| Crystal | Symmetry | Case | Theory | Remark | Calculated band gap [eV] | measured |
|---|---|---|---|---|---|---|
| V4AlSn | I422 | - | HSE | - | 0.00 | - |
| CoIr₃Ga₄ intermetallic | Im3̄m, cubic | - | PBEsol+DMFT | - | 0.00 | - |
| ordered Mg₀.₄Zn₀.₆S₀.₈Se₀.₂ | I4̄m2, tetragonal | - | HSE | - | 3.59 | - |
| orthorhombic perovskite potassium niobium oxide | - | +4.5% [001]/[100] shear strain | revPBE0 | doubtful: the cells may differ in a second way, such as a distortion that only some of them made, so their differences needn't come from the stated change | 4.46 | - |
| WMn₂Al intermetallic | P4/mmm, tetragonal | - | GGA-PBEsol | - | 0.00 | - |
| Pd₃Ag₂ intermetallic | P4/mmm, tetragonal | - | LDA (VWN) | - | 0.00 | - |
| Fe₄PtPdNi₂ intermetallic | Cmmm, orthorhombic | external pressure of 10 GPa | HSE03 | - | 0.00 | - |
| Hf2TiSe6 | R-3 | on the lattice of Hf2ZrSe6 | HSE06+D3 | - | 0.99 | - |
| C₄H₅N₃Se | P1̄, triclinic | in the C₄H₅N₃S lattice | r²SCAN+D3(BJ) | - | 3.60 | - |
| B₂SbAs | Cm, monoclinic | - | r²SCAN | - | 0.76 | - |
| BaMg2P2O8 | P-3 | -1% biaxial strain in the (0001) plane | GGA-PBEsol | - | 4.95 | - |
| Ba₃SrNb₂O₉ (barium strontium niobium oxide) | P6₃/mmc, hexagonal | under biaxial strain of +1% in the (0001) plane | PBE0@PBE | - | 5.98 | - |
| ordered Ge₁.₅Si₁.₅N₄ | C2, monoclinic | in the Sn₃Si₃N₈ lattice | evGW@r²SCAN | - | 3.29 | - |
| ScRh₄In₃ intermetallic | R3̄m, rhombohedral | +2.25% [11̄00]/[0001] shear strain | r²SCAN | - | 0.00 | - |
| LiScRhPt intermetallic | F4̄3m, cubic | in the MgScRhPt lattice | LAK | - | 0.00 | - |
| beta-GaSe | P63/mmc | +2% uniaxial strain along [11-20] | SCAN0 | - | 2.57 | unstrained GaSe (P63/mmc): band gap 2.0 eV |
| Ti₅Ru₃ intermetallic | P4/mmm, tetragonal | +2.4% equibiaxial strain in (100), other strain components zero | HSE12s | - | 0.00 | - |
| CaNiSi2 | R-3m | - | HISS | - | 0.00 | - |
| Ta₁₁W intermetallic | Cmmm, orthorhombic | under biaxial strain of +1.5% in the (001) plane | r²SCAN | - | 0.00 | - |
| PbCd₄S₃Se₂ | R3m, rhombohedral | - | PBE0 | - | 2.24 | - |
| Hf₆AlGaN (hafnium aluminum gallium nitride) | P3m1, trigonal | in the Hf₆InGaN lattice | HSE | - | 0.00 | - |
| ordered Cs₀.₄Na₀.₂Li₀.₄Br | P1, triclinic | uniaxial strain ∥ [100]: -3% | evGW0@r²SCAN | - | 7.16 | - |
| MnNiPt₆ intermetallic | I4/mmm, tetragonal | - | PBEsol+SOC | - | 0.00 | - |
| Ca₂VO₄ (calcium vanadium oxide) | I4̄2d, tetragonal | spin-paired calculation | LDA+U | - | 0.00 | - |
| PbS₃ (lead sulfide) | P2₁/m, monoclinic | external pressure of 1.5 GPa | optB88-vdW | doubtful: the gap is so narrow that the bands may be crossed or inverted | 0.08 | - |
| RhNi₃Cu₄ intermetallic | I4/mmm, tetragonal | - | LDA | - | 0.00 | - |
| Sc2VAsO8 | Amm2 | +2.25% biaxial strain in the (001) plane | GW (G0W0@PBEsol) | - | 5.60 | - |
| 3R-tungsten disulphide | R3m, rhombohedral | - | GW (G0W0@PBEsol) | - | 1.56 | optical gap 2.07 eV (3R) |
| TiTa₂NiSi₄ (titanium tantalum nickel silicide) | Pmm2, orthorhombic | external pressure of 3 GPa | HSE12s | - | 0.00 | - |
| scandium orthotantalate (ScTaO₄) | P2₁, monoclinic | +1.5% [100]/[010] shear strain | rev-vdW-DF2 | - | 3.18 | - |
| HfNiCuAl | P-3m1 | - | r²SCAN | - | 0.00 | - |
| Sb8Se9 | R-3m | +2% biaxial strain in the (0001) plane, other dimensions held | HSE | - | 0.00 | - |